DFT results

Calculations on Sr3TeO6 [P21/c] with r²SCAN yield a formation energy from the elements of -2.55 eV per atom.
Calculations on Y3AlS6 [Cmc2_1] with r²SCAN yield a formation energy from the elements of -2.13 eV per atom.
With r²SCAN, we obtain for Hf2Ti2N3 [C2/m] a formation energy from the elements of -1.75 eV per atom.
Calculations on stillwellite-type PrGeBO5 [P31] with r²SCAN+rVV10 yield a formation energy from the elements of -2.79 eV per atom.
With r²SCAN, we obtain for LiAsO3 [R3c] a formation energy from the elements of -1.57 eV per atom.
Calculations on L12 PtCu3 with r²SCAN yield a formation energy from the elements of -0.16 eV per atom. Measurements on it find a formation enthalpy of -43.2 kJ/mol.
With r²SCAN+rVV10, we obtain for PtTeBr2 [P-1] a formation energy from the elements of -0.40 eV per atom.
With r²SCAN+U, we obtain for Li4MnGeO6 [C2] a formation energy from the elements of -2.20 eV per atom.